Calculated properties

crystal  symmetry  case  method  result  measured
Y3InO6  Ia-3  -  r2SCAN+rVV10  shear modulus 60 GPa; Young's modulus 159 GPa  -
Cs₃Tb₂Br₉  #167  (02-21) surface  r2SCAN+rVV10  surface energy 0.2 J/m²  -
Hf3Ge2  P4/mbm  -  DFT-r2SCAN  density 12.09 g/cm³; energy above competing phases -15 meV/atom; cohesive energy 6.18 eV/atom; states at Fermi level 0.60 per eV per atom  -
CaIn₂Se₄  #166  -  DFT-HSE06  computed least direct gap 0.85 eV; computed band gap with spin-orbit coupling 0.70 eV  -
ordered TiGe₀.₂₅Si₁.₇₅  #2  face: (2 2 1)  DFT-r2SCAN  surface energy of the lowest termination of (221) 1.27 J/m²; work function of the lowest termination of (221) 4.75 eV  -
MgHf2Ni9  R-3m  -  DFT-r2SCAN  volume 12 Å³ per atom  -
TlLaTe₂  #166  (0001) surface  DFT-r2SCAN  adsorption energy of O by r2SCAN 0.722 eV; adsorption energy of OOH by r2SCAN 4.30 eV; adsorption energy of O less that of OOH by r2SCAN -3.57 eV  -
WP₂O₇  #205  pH: 7  a Pourbaix diagram (r2SCAN+U, with tabulated energies of ions and oxides)  driving force to decompose in water at pH 7 and 1.23 V 0.46 eV per atom; share of its atoms other than O and H that dissolve or leave as gas at pH 7 and 1.23 V 100 %; volume of the solids with oxygen that it turns into at pH 7 and 1.23 V, over its own 0.0  -
AgPtTeO₆  #15  -  DFT-r2SCAN  density 7.73 g/cm³; energy above competing phases -11 meV/atom; cohesive energy 3.80 eV/atom  -
BaAgSF  P4/nmm  -  evGW0 from r2SCAN  least direct gap by evGW0 3.03 eV  -
LN-type zinc metatitanate  -  -  DFT-r2SCAN  density 5.22 g/cm³; energy above competing phases 35 meV/atom; cohesive energy 5.56 eV/atom  ZnTiO3 (R-3): density = 5.12 g/cm³ (298 K)
SrMg15Ta8N24  P1  -  r2SCANh  computed band gap with spin-orbit coupling 4.03 eV; density 5.76 g/cm³; energy above competing phases 75 meV/atom  -